{"formula": "Al2C4Ta3Ti3", "sg": "P-3m1, trigonal", "case": "(11-20)-plane biaxial strain: -1.6%", "xc": "MACE-MPA-0 (machine-learned potential)", "volume per atom [A^3/atom]": 12.6}
{"formula": "Br3Cs2I3Sn", "sg": "Fmm2, orthorhombic", "case": "(100)-plane biaxial strain: -1.2%", "xc": "PET-MAD-S 1.6+D3(BJ) (machine-learned potential)", "volume per atom [A^3/atom]": 38.9}
{"formula": "ordered Ge0.25Si0.75", "sg": "P2/m, monoclinic", "case": "(100)-plane biaxial strain: -1.6%", "xc": "GFN1-xTB (tight binding)", "volume per atom [A^3/atom]": 22.1}
{"formula": "InO3Sc", "sg": "P3m1, trigonal", "xc": "MACE-MPA-0 (machine-learned potential)", "volume per atom [A^3/atom]": 12.2}
{"formula": "CoFeMnNi5", "sg": "Pmm2, orthorhombic", "case": "(001)-plane biaxial strain: +2.4%", "xc": "PET-OMat-S (machine-learned potential)", "volume per atom [A^3/atom]": 11.3}
{"formula": "TiTa2NbC4", "sg": "P2/m", "xc": "DFT (PBEsol)", "volume per atom [A^3/atom]": 10.7}
{"formula": "alpha-quartz-type CO2", "case": "at p = 10 GPa", "xc": "DFT (PBE)", "volume per atom [A^3/atom]": 7.0, "observed": "CO2 (Pa-3) at ambient pressure: volume = 14.82 Å³/atom (150 K, diffraction)"}
{"formula": "orthorhombic Cl2Pb", "case": "(001)-plane biaxial strain: +1.5%", "xc": "PET-OMat-S (machine-learned potential)", "volume per atom [A^3/atom]": 28.6, "observed": "unstrained Cl2Pb (Pnma): volume = 25.91 Å³/atom (diffraction)"}
{"formula": "ordered InSbSe0.5S0.5Te2", "sg": "Imm2, orthorhombic", "xc": "PET-OMat-S (machine-learned potential)", "volume per atom [A^3/atom]": 29.5}
{"formula": "Al3CoTaTi", "sg": "Amm2, orthorhombic", "xc": "DFT-LDA", "volume per atom [A^3/atom]": 14.2}
{"formula": "BaMo6S8", "sg": "R-3", "case": "-1.6% biaxial strain in the (0001) plane", "xc": "DFT (PBEsol)", "volume per atom [A^3/atom]": 18.4, "observed": "unstrained BaMo6S8 (R-3): volume = 19.54 Å³/atom (177 K, diffraction)"}
{"formula": "ordered Ge0.875Sn0.125", "sg": "Amm2, orthorhombic", "xc": "DFT (PBEsol)", "volume per atom [A^3/atom]": 24.4}